rhombohedral Ba₂SrTa₂O₈ (space group R-3m) by DFT (r2SCAN) → volume per atom 17.1 Å^3/atom
tetragonal La₂Ru₂PbSi (space group P4mm) by HSE12s+SOC → volume per atom 23.6 Å^3/atom
trigonal NbW₃Se₇Te (space group P3m1) by HSE06+D3(BJ) → volume per atom 19.7 Å^3/atom
hexagonal CoAl₆Ge₂ (space group P-6) by DFT (PBEsol) → volume per atom 16.2 Å^3/atom
orthorhombic Ti₆W₅Co (space group Immm) by SevenNet-l3i5 (machine-learned potential) → volume per atom 15.6 Å^3/atom
cubic ScMnIr₄ (space group F-43m) by DFT (PBEsol) (remark: not the ground state) → volume per atom 16.0 Å^3/atom
trigonal CaSnSeO₆ (space group P312) by DFT (r2SCAN) → volume per atom 12.7 Å^3/atom
TiV3C3 (space group R3m) by GAM → volume per atom 10.0 Å^3/atom
monoclinic CHN₅O₃ (space group Cc) by r²SCAN+D3(BJ) → volume per atom 10.9 Å^3/atom; vs measured: volume = 11.22 Å³/atom (173 K, diffraction)
CoNi4 (space group R-3m), +2.4% uniaxial strain along [0001] by EAM (force field) → volume per atom 11.2 Å^3/atom
hexagonal AgSn (space group P6₃/mmc) by PET-MAD-S 1.6 (machine-learned potential) → volume per atom 23.2 Å^3/atom
trigonal Hf₂ZrNbS₈ (space group P3m1), at p = 6 GPa by rev-vdW-DF2 → volume per atom 19.1 Å^3/atom
C4H11NO2Te (space group Pmn21), at 3 GPa by rVV10 → volume per atom 7.9 Å^3/atom
triclinic C₄H₆Cl₁₀Ge₄ (space group P-1), ε_[010] = -0.5%, uniaxial by HSE06+D3 → volume per atom 20.6 Å^3/atom
NaCl-type GaTe by WC → volume per atom 25.2 Å^3/atom; vs measured: GaTe (C2/m): volume = 29.94 Å³/atom (diffraction)
hexagonal NaNbS₂ (space group P-6m2) by r²SCANh+SOC → volume per atom 17.9 Å^3/atom; vs measured: NaNbS2 (P63/mmc): volume = 17.81 Å³/atom (diffraction)
rhombohedral Sc₃Fe₂Co₆Ni (space group R-3m) by DFT (r2SCAN) → volume per atom 13.4 Å^3/atom
WC-type RuB by PET-OMat-S (machine-learned potential) → volume per atom 10.1 Å^3/atom
InAl2GaSb3As (space group Pm) by SevenNet-l3i5 (machine-learned potential) → volume per atom 30.0 Å^3/atom
trigonal Sn₇Si₂C₃ (space group P3m1), at p = 4 GPa by DFT (r2SCAN) → volume per atom 20.0 Å^3/atom
rhombohedral ZrTeFI (space group R3m) by r²SCAN+rVV10+SOC → volume per atom 25.2 Å^3/atom
tetragonal Hf₈Ru₃Pd (space group P4/mmm) by MS0 → volume per atom 18.2 Å^3/atom
rhombohedral Sb₂Ga₂Se₃Te₃ (space group R3m) by rev-vdW-DF2 → volume per atom 27.1 Å^3/atom
TaNb2Mo13 (space group P4/mmm) by r²SCAN+SOC → volume per atom 16.0 Å^3/atom